Simulation summary

As measured, unstrained Fe0.25Pt0.75 (alloy, Fm-3m) has a saturation moment per atom of 0.94 μB (4.2 K, magnetization). DFT (PBE) gives Pt$_{3}$Fe in Pm$\bar{3}$m (on the lattice of Ni3Fe) a magnetization M of 0.81 μB/atom.
DFT (PBEsol) gives Pb$_{2}$TiSnO$_{6}$ in P4mm (-1% biaxial strain in the (001) plane) an E$_{strained}$ − E$_{unstrained}$ of 1.436 meV/atom and a ⟨σ$_{∥}$⟩ (tension positive) of -1.523 GPa.
TPSS gives a 2D sheet of ScNbN$_{2}$Br$_{2}$ a calculated band gap of 0.81 eV.
DFT (PBE) gives a 2D sheet of Sn$_{2}$PtS$_{3}$Se$_{3}$ an a of 3.738 Å, a b-axis lattice constant of 19.32 Å, a nearest-neighbor distance averaged over all atoms of 2.540 Å and a thickness t measured between outermost atomic centres of 3.232 Å.
DFT (PBE) predicts that TiMoN in P3m1 (remark: doubtful: it includes the strain energy of another functional's geometry) has a ΔE$_{f}$ of -0.82 eV/atom.
DFT (PBE) predicts that ordered HfS$_{0.4}$Se$_{1.6}$ in P3m1 has a calculated minimum vertical band gap of 1.242 eV.
DFT (PBE) gives Al2SbAs in R3m (remark: without LO-TO splitting) a highest phonon wavenumber at q = 0 (without LO–TO splitting) of 346 cm-1.
r2SCAN meta-GGA predicts that InGa$_{2}$Al$_{3}$Sb$_{6}$ in Pm has a lowest zone-centre optic mode frequency (negative when imaginary) of 37.78 cm-1.